DFT results

Na₄BaTe₂ (R3m, #160)
functional: r2SCAN+rVV10
density: 3.12 g/cm^3
signed distance to the hull of all other phases (positive above): 65 meV per atom
cohesive energy per atom: 2.69 eV atom⁻¹
density of states at the Fermi energy: 0.15 per eV per atom

CaZrAl₄ (R3̄m, #166)
functional: r2SCAN
atomic volume: 19.2 A^3/atom

WAl₅ (P6₃22, #182)
functional: r2SCAN
formation energy: -0.18 eV atom⁻¹

La₄RuCuI₂ (R3̄m, #166)
functional: r2SCAN
net transport spin polarization along the majority-spin direction: 3 %
ωp,min over all directions: 0.79 eV
maximum directional plasma frequency ωp,max: 2.32 eV
resistivity scaling figure of merit ρ0 × λ: 42.3 10⁻¹⁶ Ω m²
product of bulk resistivity and mean free path along the most favourable axis: 30.4 10⁻¹⁶ Ω m²
(ρλ)_max (worst axis): 195.8 10⁻¹⁶ Ω m²

cerium monosilicide (Pnma, #62)
functional: r2SCAN
remark: the magnetic order is undecided
largest local moment: 1.05 μB
volume magnetization μ0M: 0.00 T
absolute DOS spin polarization at EF: 0.0 %
E(lowest non-FM order) − E(FM): -0.4 meV per magnetic atom
measured: saturation moment per atom = 0.875 μB (orthorhombic FeB-type, single crystal)

LaCuP₂ (I4/mmm, #139)
functional: r2SCAN+rVV10
net spin moment: 0.00 μ_B/atom

CsNbI6 (F-43m)
functional: r2SCAN+rVV10
net spin moment: 0.00 μ_B/atom

B2N (I-4m2)
functional: r2SCAN
net spin moment: 0.00 μ_B/atom

rubidium germanium tribromide (Pna2₁, #33)
functional: r2SCAN, of the electrons alone, at long wavelengths
optical birefringence: 0.052
refractive index (RI): 2.015

BiThO₂(IO₄) (Pc, #7)
functional: r2SCAN+D4
remark: without LO-TO splitting
top zone-centre optical mode: 723 cm⁻¹

SrBi₂O₆ (P3̄1m, #162)
functional: a calculation of effective masses (r2SCAN on HSE06's structure, without spin-orbit coupling)
mean hole effective mass mh*: 5.38 m₀
DOS effective mass of electrons mde: 0.43 m₀
lightest principal electron mass: 0.39 m₀
heaviest principal electron mass: 0.56 m₀
energy of the next band above the CBM at the same k-point, relative to the CBM: 2.42 eV
hole density-of-states effective mass: 8.53 m₀

A-lanthanum(III) oxide
functional: HSE06
theoretical min. direct gap: 5.42 eV
measured: La2O3 (C-form, Ia-3): optical gap = 5.6 eV (film, onset of strong absorption, UV absorption edge)

orthorhombic germanium(II) sulfide
functional: r2SCAN
density: 3.93 g/cm^3
cohesive energy per atom: 3.67 eV atom⁻¹
measured: density = 4.2 g/cm³ (orthorhombic, B16 type), cohesive energy = 715 kJ/mol, or 3.71 eV per atom (heats of formation)

Na₂Ca₅I₁₂ (P1̄, #2)
functional: r2SCAN
atomic volume: 41.3 A^3/atom

IrAl3 (Pm-3n)
functional: r2SCAN
net spin moment: 0.00 μ_B/atom

AgHg₂Au₃S₄ (P1̄, #2)
functional: r2SCAN+rVV10
density: 8.88 g/cm^3
signed distance to the hull of all other phases (positive above): 2 meV per atom
cohesive energy per atom: 2.99 eV atom⁻¹